[BEEF-vdW] Y3IrNi2 (P4/mmm): volume per atom = 19.9 Å^3/atom
[MS0] Ti3Si5 (P-62m): mean density of states in a window of roughly ±0.2 eV centred on EF = 0.510 states/eV per atom
[PET-OMAD-S (machine-learned potential)] Ga3Al2N5 (I-4m2), at 2 GPa: volume per atom = 10.9 Å^3/atom
[rVV10] orthorhombic GeS (Pnma), [010]–[100] shear strain: +4.5% (remark: without LO-TO splitting): highest-frequency Γ mode without LO–TO splitting = 309 cm^-1
[PBEsol] PtAl (P2/m) (remark: doubtful: it relaxed to a cell whose proportions differ from the given one's by over 8%): mean density of states in a window of roughly ±0.4 eV centred on EF = 0.345 states/eV per atom, frequency of the highest optical mode at Γ in the computed cell = 306.0 cm^-1
[HISS] CuZrSe2 (P-3m1): volume per atom = 19.3 Å^3/atom
[PET-OMAD-S (machine-learned potential)] GaSc2Al3N6 (P3m1): elastic tensor component C44 = 137.2 GPa, polycrystalline Poisson's ratio ν (Hill average) = 0.212, longitudinal sound speed in the polycrystalline material = 9.588 km s⁻¹, S-wave velocity of the polycrystalline material = 5.795 km s⁻¹, θD from elastic constants = 902.7 K
[PBEsol] K2AuCuSe2 (C2/m): mh* (harmonic average over directions) = 0.350 mₑ, Hill shear modulus = 6.77 GPa, Young's modulus (Voigt–Reuss–Hill average) = 18.01 GPa, polycrystalline Poisson's ratio ν (Hill average) = 0.330, longitudinal sound speed in the polycrystalline material = 2.440 km s⁻¹
[r²SCAN] zincblende HgTe, -1% [110] uniaxial strain: volume per atom = 35.5 Å^3/atom; vs observed: unstrained HgTe (F-43m): volume 33.50 Å³/atom (diffraction)
[r²SCAN] Mo3B4 (Immm), with the lattice vectors of Ta3B4: computed E_gap = 0.00 eV
[PBEsol] NbW3 (Fm-3m): bulk modulus B0 = 290 GPa
[r²SCAN] In2Al2AsP3 (P-4m2): ΔHf = -0.52 eV atom⁻¹